DFT results

Calculations on SbFeO3 [R3c, No. 161] with DFT (PBEsol) yield a formation energy from the elements of -1.30 eV atom⁻¹.
With DFT (PBE), we obtain for Ga3InAsSb3 [R3m, No. 160] a formation energy from the elements of -0.16 eV atom⁻¹.
With DFT (PBEsol), we obtain for KTaO3 [Pm-3m] a formation energy from the elements of -2.76 eV atom⁻¹. When it is measured, the formation enthalpy is -1408 kJ/mol, or -2.919 eV/atom (perovskite, powder, calorimetry).
Calculations on Ga3As2Sb [Cm, No. 8] with DFT (PBEsol) yield a formation energy from the elements of -0.23 eV atom⁻¹.
With r2SCAN meta-GGA, we obtain for 1T-SnSe2 [P-3m1, No. 164] (remark: doubtful: it includes the strain energy of another functional's geometry) a formation energy from the elements of -0.41 eV atom⁻¹. As measured, it has a formation enthalpy of -121.34 kJ/mol.
Calculations on Sn3Ge5 [Pm, No. 6] with rev-vdW-DF2 (remark: doubtful: it includes the strain energy of another functional's geometry) yield a formation energy from the elements of 0.06 eV atom⁻¹.
Calculations on Ni9Fe2Mn [Cmmm, No. 65] with PET-OMat-S (machine-learned potential) yield a formation energy from the elements of -0.10 eV atom⁻¹.
Calculations on Al2PAs [Cm, No. 8] with rSCAN (remark: doubtful: it includes the strain energy of another functional's geometry) yield a formation energy from the elements of -0.70 eV atom⁻¹.
With PBE+D3(BJ), we obtain for SnSTe [P-6m2] a formation energy from the elements of -0.10 eV atom⁻¹.
Calculations on NiFeRu2 [C2/m, No. 12] with PW91 (remark: doubtful: it includes the strain energy of another functional's geometry) yield a formation energy from the elements of 0.16 eV atom⁻¹.
Calculations on WReMoNbS8 [Pmm2, No. 25] with PBE+D3(BJ) yield a formation energy from the elements of -0.92 eV atom⁻¹.
With DFT (PBEsol), we obtain for PbSrHf2O6 [Amm2] (remark: doubtful: it includes the strain energy of another functional's geometry) a formation energy from the elements of -2.96 eV atom⁻¹.